Simulation summary

Calculations on Pt3Au (space group C2/c) with DFT (PBEsol) yield a lattice parameter along the a axis of 9.698 angstrom, a cell parameter along the b axis of 5.589 angstrom and a cell length c of 4.838 angstrom. With DFT (LDA), we obtain for a tin dopant on a germanium site in Y$_{2}$Ti$_{2}$GeSi (space group P4mm) (substituted fraction x = 1/4) a lattice parameter along the a axis of 3.984 angstrom, a cell length c of 7.517 angstrom, a ⟨d⟩ from the doped site to its 9 NNs of 2.925 angstrom and a change in cell volume per atom of 1.720 %. Measurements on NbAs2 (C2/m) find a = 9.402, b = 3.395, c = 7.821 Å (powder X-ray diffraction, on the paper's own axes) and a density of 7.41 g/cm³ (monoclinic). With DFT (PBE), we obtain for NbAs2 (space group C2/m) a lattice parameter along the a axis of 9.431 angstrom, a cell parameter along the b axis of 3.409 angstrom, a cell length c of 7.861 angstrom, a ρ of 7.325 g/cm3, an avg. NN distance r$_{NN}$ of 2.626 angstrom and a ∠(a, c) of the conventional cell of 119.4 degrees. Calculations on a selenium dopant on a tellurium site in rock salt indium monotelluride (substituted fraction x = 1/16) with DFT (PBE) yield a lattice parameter along the a axis of 6.268 angstrom, a ⟨d⟩ from the doped site to its 6 NNs of 3.041 angstrom and a change in cell volume per atom of -0.939 %. Calculations on orthorhombic tantalum nickel selenide with PBE+D3(BJ) yield a lattice parameter along the a axis of 3.443 angstrom, a cell parameter along the b axis of 12.68 angstrom, a cell length c of 15.56 angstrom, a ρ of 7.974 g/cm3, an avg. NN distance r$_{NN}$ of 2.466 angstrom and a mean interlayer d-spacing of 6.342 angstrom. With DFT (PBEsol), we obtain for an indium dopant on a tin site (next to 14 Li) in Li$_{7}$Sn$_{2}$ (space group Cmmm) (substituted fraction x = 1/8) a lattice parameter along the a axis of 9.761 angstrom, a cell parameter along the b axis of 13.73 angstrom, a cell length c of 4.650 angstrom, a ⟨d⟩ from the doped site to its 14 NNs of 3.015 angstrom and a change in cell volume per atom of 0.433 %. Calculations on a gallium dopant on a silicon site in Ti$_{2}$SiGe (space group C2/m) (substituted fraction x = 1/7) with DFT (r2SCAN) yield a lattice parameter along the a axis of 5.703 angstrom, a cell parameter along the b axis of 7.597 angstrom, a cell length c of 2.854 angstrom, a ⟨d⟩ from the doped site to its 12 NNs of 2.814 angstrom and a change in cell volume per atom of -0.006 %. With DFT (PBE), we obtain for TaNb$_{2}$N$_{3}$ (space group P$\bar{6}$2m) a lattice parameter along the a axis of 5.158 angstrom, a cell length c of 5.585 angstrom, a ρ of 10.55 g/cm3, an avg. NN distance r$_{NN}$ of 2.208 angstrom and a smallest interatomic separation of 2.205 angstrom.